Calculated properties

Crystal & Symmetry & System & Theory & Remark & Result & observed \\
\hline
Ge$_{6}$Se$_{5}$Te & #12 & - & BEEF-vdW & - & E$_{form}$ -0.2 eV/atom & - \\
Hf$_{2}$WNi$_{4}$Ge$_{4}$ & #71 & - & PBEsol & - & E$_{form}$ -0.5 eV/atom & - \\
AgAlS2 & P3m1 & - & PET-OMat-S (machine-learned potential) & - & G$_{VRH}$ 11.00 GPa; isotropic Young's modulus in the Voigt–Reuss–Hill (VRH) scheme 31.48 GPa; elastic stiffness constant C$_{11}$ 90.83 GPa; elastic stiffness constant C$_{12}$ 76.44 GPa; elastic stiffness constant C$_{13}$ 47.09 GPa; elastic stiffness constant C$_{33}$ 168.0 GPa & - \\
PtCu$_{2}$Te$_{6}$ & #162 & - & r²SCAN-L & doubtful: it includes the strain energy of another functional's geometry & E$_{form}$ -0.1 eV/atom & - \\
NaMnSi$_{2}$O$_{6}$ & #15 & spins antiparallel between neighbouring (001) planes & BLYP & - & magnetic moment per atom 0.0 μB per atom & - \\
BiTeS & #12 & -1% (001) biaxial strain & PBEsol & - & elastic strain energy 1.340 meV/atom; mean in-plane normal stress in the tension-positive convention -0.729 GPa & - \\
TiMnCo4Sn2 & P4/nmm & - & AM05 & - & magnetic moment per atom 0.9 μB per atom & - \\
α-SrAl$_{2}$O$_{4}$ & - & - & r2SCAN & - & absorption edge at α = 10 μm⁻¹ 6.377 eV; R(589 nm) 6.331 %; refractive index at 589 nm 1.672; extinction coefficient k at 589 nm 0.000; refractive index at 193 nm 1.996 & refractive index = 1.663 (at 589 nm, greatest principal value) \\
Sr5Cu & P4/mmm & - & SevenNet-0 (machine-learned potential) & - & volume per atom 44 Å³ per atom & - \\
InGa3Al2As2Sb4 & P1 & P1 order with 36% unlike pairs & PBEsol & - & energy relative to the P1 ordering with 50% unlike pairs 6.137 meV/atom & - \\
FrCrS2 & R-3m & spins tetrahedral & HSE06 & - & magnetic moment per atom 0.0 μB per atom & - \\
C$_{3}$H$_{6}$N$_{8}$ & #2 & +2% (001) biaxial strain & HISS & doubtful & hole conductivity effective mass (directional harmonic mean) 3.078 m0 & - \\
U$_{2}$RhMg$_{8}$ & #123 & - & HSE06 & doubtful: it includes the strain energy of another functional's geometry & E$_{form}$ 0.0 eV/atom & - \\
Pb$_{2}$Sn$_{2}$HgS$_{5}$ & #8 & +1.5% (001) biaxial strain, out-of-plane dimension fixed & r2SCAN & - & effective mass of electrons 0.34 m0 & - \\
Sr$_{3}$Zn$_{4}$Si$_{2}$ & #12 & - & r2SCAN & - & volume per atom 24 Å³ per atom & - \\
C$_{10}$H$_{10}$Au$_{2}$Cl$_{2}$N$_{2}$O$_{2}$ & #2 & - & r²SCAN+rVV10 & - & volume per atom 12 Å³ per atom & volume = 12.81 Å³/atom (150 K, diffraction) \\
C$_{4}$Br$_{4}$S$_{3}$ & #2 & +1.5% (010) biaxial strain & optB86b-vdW & - & calculated bandgap energy 1.5 eV & - \\
MnCo$_{3}$Pd$_{2}$Ni$_{2}$ & #115 & - & r2SCAN & - & volume per atom 12 Å³ per atom & - \\
RbNaAg$_{2}$Te$_{2}$ & #164 & - & TASK & - & calculated E$_{g}$^dir 1.716 eV & - \\
Mo$_{2}$SnC & #160 & - & PET-OMAD-S (machine-learned potential) & - & G$_{VRH}$ 52.85 GPa; isotropic Young's modulus in the Voigt–Reuss–Hill (VRH) scheme 143.6 GPa; elastic stiffness constant C$_{11}$ 251.5 GPa; elastic stiffness constant C$_{12}$ 131.1 GPa; elastic stiffness constant C$_{13}$ 125.7 GPa; elastic stiffness constant C$_{33}$ 255.8 GPa & - \\
C$_{5}$FeO$_{5}$ & #15 & - & LDA & doubtful & hole conductivity effective mass (directional harmonic mean) 6.589 m0 & - \\
C$_{6}$H$_{8}$As$_{2}$ & #14 & - & r²SCAN+D4 & - & effective mass of electrons 0.47 m0 & - \\
ZrAu$_{4}$ & #87 & +1% (001) biaxial strain & EAM (force field) & - & volume per atom 19 Å³ per atom & - \\
Sr3PbTi2O9 & P-3m1 & - & MS-PBEl & - & calculated bandgap energy 2.3 eV & - \\